DFT results

r2SCAN predicts that MgZn2-type KAu2 has a lattice parameter a of 5.658 angstrom and a unit cell dimension c of 9.858 angstrom. In experiments on it, a = 5.623, c = 9.791 Å (diffraction).